Simulation summary

As measured, BaSrTi2O6 (alloy, Pm-3m) has a smallest direct gap of 3.96 eV (film, optical transmittance). Within r²SCANh, the barium strontium titanium oxide BaSrTi2O6 (I4mm, no. 107) (shear strain of +5.4% between the [100] and [001] directions) (remark: doubtful: the cells may differ in a second way, such as a distortion that only some of them made, so their differences needn't come from the stated change) is found to have a computed direct band gap of 3.222 eV.
Sn2SSe (Pmm2, no. 25) was studied in PET-OMat-S (machine-learned potential), where its lowest zone-centre optic mode frequency (negative when imaginary) equals -79.56 1/cm.
SnGe3SeTe3 (Cm, no. 8) ((001) in-plane biaxial strain of +2%) was studied in PBE, where its computed band gap equals 0.44 eV.
the magnesium nitride Mg4N (Pm-3m, no. 221) was studied in revPBE, where its DOS near E_F (about ±0.2 eV) equals 0.382 states/eV per atom, its G_Hill equals 38.88 GPa, its polycrystalline Young's modulus (Hill) equals 95.82 GPa, its second-order elastic constant C11 equals 93.83 GPa, its second-order elastic constant C12 equals 42.58 GPa and its second-order elastic constant C44 equals 51.42 GPa.
Within PBEsol, the barium scandium niobium oxide Ba2ScNbO6 (P4/mmm, no. 123) (+3% axial strain in the [110] direction) is found to have an energy difference ΔE with respect to the unstrained lattice of 9.041 meV atom⁻¹ and an applied uniaxial stress (σ > 0 for tension) of 7.184 GPa.
Within PBE, LaSb2As3 (P-6m2, no. 187) ((10-10) in-plane biaxial strain of +0.75%) (remark: doubtful) is found to have a DOS near E_F (about ±0.2 eV) of 0.336 states/eV per atom.
Within AM05, MgSc2C2 (P-6m2) (+0.5% biaxial strain in the (0001) plane) (remark: without LO-TO splitting) is found to have a maximum zone-center phonon frequency (no LO-TO splitting) of 584 1/cm.
Within PBEsol, InCsP2S6 (Imm2, no. 44) (remark: doubtful) is found to have a reciprocal of the direction-averaged inverse hole effective mass of 0.920 m₀.